First-principles data

1. X2 phase yttrium orthosilicate: PBE0 high-frequency dielectric constant ε∞ 3.14 [experiment: electronic permittivity = 3.11 (least principal value, infrared generalized ellipsometry)]
2. InBr in Cmcm: PBEsol high-frequency dielectric constant ε∞ 8.89 [experiment: electronic permittivity = 6.5]